DFT results

Fe<sub>5</sub>Ge (P-3m1, no. 164) / PET-OMat-S (machine-learned potential) (remark: without LO-TO splitting) / top zone-centre optical mode 280 cm^-1
NiV<sub>5</sub> (Cmmm, no. 65), at a pressure of 6 GPa / PBEsol (remark: without LO-TO splitting) / top zone-centre optical mode 319 cm^-1
Mg<sub>2</sub>Se<sub>4</sub>Si (I-42m, no. 121) / PBEsol (remark: without LO-TO splitting) / top zone-centre optical mode 431 cm^-1
AuCr<sub>3</sub>Ir<sub>2</sub>Zr<sub>6</sub> (Cmmm, no. 65) / PBEsol (remark: without LO-TO splitting) / top zone-centre optical mode 242 cm^-1
NbTiZn<sub>2</sub> (P4/mmm, no. 123), +2% [100] uniaxial strain / HSE12 (remark: without LO-TO splitting) / top zone-centre optical mode 292 cm^-1
ThNBr (thorium nitride bromide) (P4/nmm, no. 129) / PBEsol (remark: doubtful: it relaxed to a cell whose proportions differ from the given one's by over 8%; without LO-TO splitting) / top zone-centre optical mode 554 cm^-1
BaH<sub>2</sub>In<sub>2</sub> (P-3m1, no. 164) / HSE06 (remark: without LO-TO splitting) / top zone-centre optical mode 1267 cm^-1
C<sub>3</sub>Ti<sub>2</sub>V (Immm, no. 71) / HISS (remark: without LO-TO splitting) / top zone-centre optical mode 744 cm^-1
O<sub>6</sub>ScY<sub>3</sub> (R-3, no. 148) / r²SCAN+D3(BJ) (remark: without LO-TO splitting) / top zone-centre optical mode 643 cm^-1
PdPt<sub>2</sub>Sc<sub>2</sub>Zr (C2/c, no. 15), -1% (001) biaxial strain / PBEsol (remark: without LO-TO splitting) / top zone-centre optical mode 241 cm^-1
A15 IrV<sub>3</sub>, +1.5% [001] uniaxial strain / HSE06 (remark: without LO-TO splitting) / top zone-centre optical mode 327 cm^-1
CaGaPtY (Amm2, no. 38) / HSE06 (remark: without LO-TO splitting) / top zone-centre optical mode 207 cm^-1
ordered Mg<sub>0.5</sub>Hg<sub>0.5</sub>Se (I-42d, no. 122) / PET-OMat-S (machine-learned potential) (remark: without LO-TO splitting) / top zone-centre optical mode 272 cm^-1
ordered Cd<sub>0.75</sub>Zn<sub>0.25</sub>S<sub>0.25</sub>Te<sub>0.75</sub> (P3m1, no. 156) / Stillinger-Weber (force field) (remark: without LO-TO splitting) / top zone-centre optical mode 341 cm^-1
Pt2CuZn (Pmmm) / MACE-MPA-0 (machine-learned potential) (remark: without LO-TO splitting) / top zone-centre optical mode 191 cm^-1
ordered YFe<sub>2</sub>Si<sub>1.5</sub>Ge<sub>0.5</sub> (Amm2, no. 38), +2.4% (001) biaxial strain / PET-OMat-S (machine-learned potential) (remark: without LO-TO splitting) / top zone-centre optical mode 400 cm^-1
ordered AlP<sub>0.4</sub>Sb<sub>0.6</sub> (Imm2, no. 44) / PET-MAD-S 1.6 (machine-learned potential) (remark: without LO-TO splitting) / top zone-centre optical mode 418 cm^-1
FeRh<sub>2</sub>Ti<sub>3</sub> (P4/mmm, no. 123) / PET-OMat-S (machine-learned potential) (remark: without LO-TO splitting) / top zone-centre optical mode 287 cm^-1
ordered In<sub>0.25</sub>Ga<sub>0.5</sub>Al<sub>0.25</sub>As (Pmm2, no. 25) / PET-OMAD-S (machine-learned potential) (remark: without LO-TO splitting) / top zone-centre optical mode 360 cm^-1
CdHg2In3Sb3O3 (Cm) / r²SCAN (remark: without LO-TO splitting) / top zone-centre optical mode 601 cm^-1
Zr2N2O (I4/mmm) / PBEsol (remark: without LO-TO splitting) / top zone-centre optical mode 753 cm^-1
AlLi<sub>2</sub>Pd (F-43m, no. 216) / PET-OMAD-S (machine-learned potential) (remark: without LO-TO splitting) / top zone-centre optical mode 432 cm^-1
Li<sub>2</sub>Na<sub>2</sub>O<sub>4</sub>Sn (C2/m, no. 12), +3% [100] uniaxial strain / r²SCAN (remark: without LO-TO splitting) / top zone-centre optical mode 603 cm^-1
ordered AlP<sub>0.5</sub>As<sub>0.25</sub>Sb<sub>0.25</sub> (Amm2, no. 38), +0.75% (001) biaxial strain / r²SCAN (remark: without LO-TO splitting) / top zone-centre optical mode 412 cm^-1
ordered Rb<sub>0.5</sub>Li<sub>0.5</sub>Br (Immm, no. 71), -0.75% [100] uniaxial strain / r²SCAN (remark: without LO-TO splitting) / top zone-centre optical mode 373 cm^-1
ordered PtCd<sub>0.5</sub>Zn<sub>0.5</sub> (Pmmm, no. 47) / PET-OMAD-S (machine-learned potential) (remark: without LO-TO splitting) / top zone-centre optical mode 186 cm^-1
BiCaN (Pmmn, no. 59) / PET-OMAD-S (machine-learned potential) (remark: without LO-TO splitting) / top zone-centre optical mode 531 cm^-1
AlYZr<sub>2</sub> (P4/mmm, no. 123) / HSE06 (remark: without LO-TO splitting) / top zone-centre optical mode 229 cm^-1
thortveitite-type indium pyrosilicate, +1% [001] uniaxial strain / HSE06 (remark: without LO-TO splitting) / top zone-centre optical mode 1153 cm^-1; vs experimental value: unstrained In2Si2O7 (C2/m): highest zone-centre phonon 1175 cm⁻¹ (infrared spectroscopy)
CoB2 (Pmmn) / r²SCAN (remark: without LO-TO splitting) / top zone-centre optical mode 759 cm^-1
CsNa2BiF6 (R3) / r²SCAN (remark: without LO-TO splitting) / top zone-centre optical mode 417 cm^-1
Mg2AuZn3 (R-3m) / r²SCAN (remark: without LO-TO splitting) / top zone-centre optical mode 278 cm^-1